First-principles data

At the HSE level, Pb7S2Se2Te3 (space group C2/m) shows a computed smallest direct gap of 0.874 eV.
At the evGW0@PBEsol level, GeO2 (space group C2/m) shows a computed smallest direct gap of 4.750 eV. Experiment gives GeO2 (rutile, P42/mnm) a band gap of 4.68 eV (10 K, optical absorption).
At the GW (G0W0@PBE) level, cubic LaAlO3 ((001) biaxial strain, ε = -1%) shows a computed smallest direct gap of 4.822 eV. As measured, unstrained LaAlO3 (perovskite, R-3c) has a band gap of 5.6 eV.
At the HSE level, PbGeSeO6 (space group P312) (-1.5% uniaxial strain along [0001]) shows a computed smallest direct gap of 3.641 eV, an E_strain of 1.365 meV per atom and a longitudinal stress in uniaxial tension (+) or compression (−) of -2.044 GPa.
According to r²SCAN, sodium zinc arsenide (Na4ZnAs2) (space group R-3m) has a computed smallest direct gap of 1.173 eV.
At the HSE level, HgBe4SSe4 (space group R3m) shows a computed smallest direct gap of 1.584 eV.
At the r²SCAN level, CsKLaBiTe4 (space group P2/m) shows a computed smallest direct gap of 1.830 eV.
At the DFT-LDA level, Pb3In2O5Se (space group P4/mmm) (lattice fixed to that of Ba3In2O5Se) (remark: doubtful: the gap is so narrow that the bands may be crossed or inverted) shows a computed smallest direct gap of 0.399 eV.
At the HISS level, ordered Hg0.75Zn0.25Se0.75Te0.25 (space group Pm) (lattice fixed to that of Cd3ZnSe3Te) shows a computed smallest direct gap of 0.671 eV.
At the HSE level, In3Ga4P4As3 (space group R3m) (-1.5% biaxial strain in the (0001) plane) (remark: doubtful: the cell may not be fully relaxed) shows a computed smallest direct gap of 1.021 eV.
According to rev-vdW-DF2, CH2P4 (space group P1) has a computed smallest direct gap of 1.617 eV.
At the HSE level, Sr2AuSb (space group Fm-3m) shows a computed smallest direct gap of 0.952 eV.